First-principles data

RhIrCa$_{2}$N$_{2}$ (Pmmm, #47), at the lattice parameters of Sr$_{2}$IrRhN$_{2}$ by r2SCAN -> average nearest-neighbor distance 2.152 angstrom, average of the 4 shortest interatomic distances from the Ca site 2.719 angstrom
TiHf$_{2}$Se$_{6}$ (R-3, #148), under biaxial strain of -3% in the (0001) plane by rVV10 -> DOS within ~0.2 eV of E$_{F}$ 0.194 states/eV per atom, strain energy per atom 18.11 meV per atom, ⟨σ$_{∥}$⟩ (tension positive) -4.007 GPa
LaCaCsBr$_{6}$ (P312, #149) by PBEsol -> calculated VBM–CBM gap 4.17 eV
ordered Mg$_{0.5}$Hg$_{0.5}$S (Pmn2$_{1}$, #31) by PBEsol -> static dielectric constant ε$_{0}$ 22.8
Al$_{5}$InN$_{4}$As$_{2}$ (R3, #146), +2.4% (0001) biaxial strain, out-of-plane dimension fixed by PBE0 -> calculated VBM–CBM gap 2.10 eV
Mg$_{2}$GeSe$_{4}$ (Fd-3m, #227), pressurized to 1.5 GPa by PET-OMAD-S (machine-learned potential) -> mean atomic volume 22.3 Å^3/atom
AgYS$_{2}$ (P-42$_{1}$m, #113) by HSE06 -> calculated direct gap E$_{g}$,dir 2.234 eV
CaLu2Au3 (P4/mmm) by PBEsol -> ρ$_{0λ}$ within the basal plane 10.83 10⁻¹⁶ Ω m², ρ × λ parallel to the c axis 16.54 10⁻¹⁶ Ω m², Hill-averaged Poisson ratio 0.357, longitudinal sound velocity v$_{l}$ (polycrystalline) 3.060 km s⁻¹, shear sound speed (polycrystalline) 1.444 km s⁻¹, elastic Debye temperature θ$_{D}$ 173.5 K
TiTe$_{2}$ (Fd-3m, #227) by r2SCAN (remark: without LO-TO splitting) -> highest Γ-point phonon frequency 253 cm⁻¹
Al2SiS (I-42d), -1% uniaxial strain along [100] by PBE0 -> calculated direct gap E$_{g}$,dir 2.816 eV
GaB$_{4}$P$_{5}$ (R3m, #160) by PBEsol -> bulk modulus 137 GPa
Mg$_{2}$GeO$_{4}$ (Fd-3m, #227) by PBEsol -> lowest ω$_{opt}$(Γ) (< 0 if imaginary) 204.2 cm⁻¹, directionally averaged lattice thermal conductivity κ$_{L}$ at 300 K 32.35 W/m·K, average κ$_{L}$ at 300 K (isotopically pure) 33.72 W/m·K
Ca2As (I4/mmm) by HSE06 (remark: doubtful) -> calculated VBM–CBM gap 0.47 eV
ZnPdLaSi$_{2}$ (I-4m2, #119) by HSE06 -> mean atomic volume 18.2 Å^3/atom
Pb$_{2}$Y (Cmcm, #63), under biaxial strain of -1.5% in the (100) plane by PBEsol (remark: without LO-TO splitting) -> highest Γ-point phonon frequency 156 cm⁻¹
HfTaF6 (Fm-3m) by PBEsol (remark: doubtful: a missing or small moment may come from starting with too little spin, or none; without LO-TO splitting) -> highest Γ-point phonon frequency 541 cm⁻¹
ordered CSi$_{0.25}$Ge$_{0.75}$ (R3m, #160) by HSE06 -> ΔH$_{f}$ 0.86 eV/atom
Rh$_{2}$CaGe$_{2}$ (I4/mmm, #139) by r2SCAN -> phonon-limited basal-plane resistivity at 300 K 16.99 micro-ohm cm, phonon-limited electrical resistivity ρ$_{c}$ at 300 K 8.953 micro-ohm cm, λ 0.212, 300 K electron mean free path 14.53 nm
In4N2PAs (I-4), -1.5% biaxial strain in the (001) plane by PBEsol -> calculated VBM–CBM gap 0.00 eV
MgZnO2 (I41/amd), -1.6% uniaxial strain along [001] by PET-MAD-S 1.6 (machine-learned potential) -> directionally averaged lattice thermal conductivity κ$_{L}$ at 300 K 15.03 W/m·K, κ$_{L}$ perpendicular to c at 300 K 14.66 W/m·K, lattice thermal conductivity κ$_{L}$ along c at 300 K 15.77 W/m·K, average κ$_{L}$ at 300 K (isotopically pure) 15.23 W/m·K
Au2Cu2SnSb (I4mm), +1% biaxial strain in the (001) plane by r2SCAN-L -> calculated VBM–CBM gap 0.00 eV
Pd$_{5}$MgP (P4/mmm, #123) by r2SCAN -> ρ(300 K) 11.0 micro-ohm cm
SnCsCl$_{3}$ (Pnma, #62) by PBEsol -> mean atomic volume 31.0 Å^3/atom [experimental value: SnCsCl3 (Pm-3m): volume = 33.35 Å³/atom (diffraction)]
Zn$_{2}$BeMgSe$_{4}$ (R3m, #160) by r2SCAN0 -> calculated VBM–CBM gap 3.93 eV
CuNiSr$_{2}$Sb$_{2}$ (P-6m2, #187), +2.4% (0001) biaxial strain, out-of-plane dimension fixed by PBEsol (remark: without LO-TO splitting) -> highest Γ-point phonon frequency 183 cm⁻¹
AlPS2Se2 (P1) by PBEsol+D3 -> m$_{e}$* 0.73 m₀
Sb4Se3 (R-3m), +1% uniaxial strain along [1-100] by rVV10 -> lowest ω$_{opt}$(Γ) (< 0 if imaginary) 28.11 cm⁻¹
TaMg$_{2}$N$_{3}$ (C2/c, #15) by r2SCAN -> m$_{e}$* 0.61 m₀
Ga$_{2}$AlCo$_{3}$ (P-3m1, #164) by LDA -> DOS within ~0.4 eV of E$_{F}$ 0.594 states/eV per atom
NbTiSi (I4mm, #107) by r2SCAN -> ρ$_{0λ}$ within the basal plane 13.87 10⁻¹⁶ Ω m², ρ × λ parallel to the c axis 9.158 10⁻¹⁶ Ω m²
Be$_{3}$Cd$_{2}$S$_{3}$Se$_{2}$ (R3m, #160) by HSE06 (remark: without LO-TO splitting) -> highest Γ-point phonon frequency 627 cm⁻¹
Cd$_{3}$SSe$_{2}$ (Immm, #71) by PET-OMat-S (machine-learned potential) -> ΔH$_{f}$ -0.49 eV/atom